Simulation summary

Cd2SrK2Te4 (C2/m), (010) in-plane biaxial strain of -0.8% | PET-OMat-S (machine-learned potential) | atomic volume 37.3 Å³/atom
Al3B3As4Sb2 (P3m1) | PBEsol | atomic volume 19.8 Å³/atom
PbHgSn2SeS3 (Cm) | PET-OMat-S (machine-learned potential) | atomic volume 25.8 Å³/atom
Mo4W4Nb3Ta3 (Amm2), Amm2-ordered, unlike-pair fraction 67% | PBEsol | atomic volume 16.3 Å³/atom
Ni3CoPtFe5 (P4mm) | PET-OMat-S (machine-learned potential) | atomic volume 11.6 Å³/atom
tetragonal RuTa, +1.5% [001] uniaxial strain | LDA | atomic volume 15.2 Å³/atom; vs experimental value: unstrained RuTa (P4/mmm): volume 15.96 Å³/atom (diffraction)
Co6PtGe4 (P3m1), -1.5% biaxial strain in the (0001) plane | PBEsol | atomic volume 12.6 Å³/atom
ordered Hf0.25Ti0.75O2 (Cm) | r2SCAN | atomic volume 12.1 Å³/atom
Ni12Pt3Mn (P4/mmm) | r2SCAN | atomic volume 11.7 Å³/atom
TaV2Rh3Ni6 (C2/m), +4.5% biaxial strain in the (100) plane | HSE06 | atomic volume 12.8 Å³/atom
V5Ge (Cmmm) | PBEsol | atomic volume 13.1 Å³/atom
AgPt2 (Cmcm) | EAM (force field) | atomic volume 15.1 Å³/atom
Fe5V4Ge (P4/mmm) | r2SCAN (remark: doubtful) | atomic volume 12.6 Å³/atom
Cu3CdS3Se (Pmm2) | PBEsol | atomic volume 19.4 Å³/atom
Ta2HgO6 (P42/mnm), (001) in-plane biaxial strain of -3% | TM | atomic volume 12.5 Å³/atom
Ru7Ni (Fm-3m) | r2SCAN | atomic volume 13.3 Å³/atom